Computed values

When K2GeAs2 in Ibam, #72 is calculated with HSE06, the calculated bandgap is 1.59 eV.

When Al2PbBr6 in R3, #146 is calculated with LDA, the calculated bandgap is 2.21 eV.

When NaAg2TiF7 in Cm, #8 is calculated with evGW@r2SCAN, the calculated bandgap is 6.23 eV.

We ran HSE06 on NaCa2CsCl6 in R3, #146 (keeping the NaSr2CsCl6 lattice) and found that its calculated bandgap is 6.30 eV.

When Ga3AlInBi3Sb2 in P1, #1 is calculated with PBEsol+D3, the calculated bandgap is 0.00 eV.

We ran LDA on NbFeP in F-43m, #216 and found that its calculated bandgap is 0.46 eV.

When fergusonite lanthanum orthoniobate ((001) in-plane biaxial strain of +1.2%) is calculated with DD-PBE0, the calculated bandgap is 6.16 eV. When LaNbO4 (C2/c) is measured, the optical gap is 4.35 eV (from a fit that allows for excitons, at an unstated temperature, by diffuse reflectance, on a powder).

When GaAl2P2Sb in I-4m2, #119 (uniaxially strained by -2.4% along [001]) is calculated with HSE06, the calculated bandgap is 1.62 eV.